Computed values

| formula | space group | system | functional | remark | result | expt. |
|---|---|---|---|---|---|---|
| Na2WOCl5 | I4mm, No. 107 | - | HSE06 | - | electronic DOS in a window of about ±0.2 eV centered on the Fermi energy 0.383 states/eV per atom | - |
| CaHgSe2 | R-3m, No. 166 | - | r²SCAN | - | E_form -1.1 eV per atom | - |
| marcasite-type iridium pernitride | - | - | HSE06 | - | electronic DOS in a window of about ±0.2 eV centered on the Fermi energy 0.284 states/eV per atom | - |
| PtPdPb | C2/m, No. 12 | - | HSE06 | without LO-TO splitting | highest phonon wavenumber at q = 0 (without LO–TO splitting) 148 1/cm | - |
| β-NaFeO2-type zinc germanium nitride | - | +0.75% biaxial strain in the (001) plane | r²SCAN | - | strain-induced change in total energy 1.618 meV atom⁻¹; mean in-plane normal stress in the tension-positive convention 3.009 GPa | - |
| KCd2AlS4 | I-42m, No. 121 | - | PBEsol | doubtful | direction-averaged hole mass mh (harmonic mean) 0.482 m_e | - |
| SnGe5S2Te4 | Cm, No. 8 | +2% uniaxial strain along [100], other dimensions held | PET-MAD-S 1.6 (machine-learned potential) | - | strain-induced change in total energy 2.359 meV atom⁻¹; axial stress under uniaxial loading (tensile positive) 1.239 GPa | - |
| CdCoOS | P4/nmm, No. 129 | - | WC | doubtful: it includes the strain energy of another functional's geometry | E_form -0.5 eV per atom | - |
| PdNi2Ga | P4/mmm | - | HISS | doubtful: the cell isn't fully relaxed | electronic DOS in a window of about ±0.4 eV centered on the Fermi energy 0.279 states/eV per atom; spin polarization around the Fermi energy -5.30 %; largest on-site spin moment 0.985 μB | - |
| Ga2BNP2 | Cm, No. 8 | - | rev-vdW-DF2 | - | direction-averaged hole mass mh (harmonic mean) 0.282 m_e | - |
| Ba2BiNbO6 | R-3, No. 148 | -2% biaxial strain in the (0001) plane | PBEsol | - | calculated Eg 2.0 eV | Ba2BiNbO6 (double perovskite, R-3): band gap 2.8 eV (film, 300 K, UV-vis-NIR absorption) |
| Ba6MgZnSe8 | R32 | - | HISS+SOC | - | cell volume per atom 33 Å3/atom | - |
| SiAsN | P2_13, No. 198 | - | r²SCAN | - | cell volume per atom 12 Å3/atom | - |
| Mo3S3Se2Te | Cm | +1.5% biaxial strain in the (001) plane, other dimensions held | GFN1-xTB (tight binding) | doubtful: it relaxed to a cell whose proportions differ from the given one's by over 8% | strain-induced change in total energy 4.233 meV atom⁻¹; mean in-plane normal stress in the tension-positive convention 2.319 GPa | - |
| Fe2Ni3Au | P4/mmm, No. 123 | - | LDA | - | net spin moment 1.2 Bohr magnetons per atom | - |
| MoSi5C6 | P3m1, No. 156 | - | r2SCAN+D3(BJ) | - | E_form -0.2 eV per atom | - |
| In5NP4 | R3m, No. 160 | - | r²SCAN | - | cell length a 4.056 Å; c 49.77 Å; crystal density 5.003 g/cm3; average nearest-neighbor distance 2.436 Å; shortest In nearest-neighbour distance 2.170 Å; longest center-to-vertex distance in the In coordination polyhedron 2.555 Å | - |
| Mg3Zn4S5Se2 | R3m | - | r2SCAN+rVV10 | - | E_form -1.2 eV per atom | - |
| chalcopyrite cadmium germanium phosphide | I-42d, No. 122 | -1.5% uniaxial strain along [001] | PET-OMat-S (machine-learned potential) | - | lowest ω_opt(Γ) (< 0 if imaginary) 62.45 1/cm | - |
| CoNiGa2 | P4/mmm | - | PBEsol | - | cell volume per atom 12 Å3/atom | - |
| LiZrIrGe | F-43m | - | PBEsol | - | calculated Eg 1.5 eV | - |
| In2Al3As4Sb | R3m | - | TASK | - | me* 0.11 m_e | - |
| CoMnO3 | R3, No. 146 | - | r²SCAN | doubtful | cell volume per atom 10 Å3/atom | - |
| Cs2NaInBr4 | P2/m, No. 10 | - | TASK | - | direction-averaged hole mass mh (harmonic mean) 1.353 m_e | - |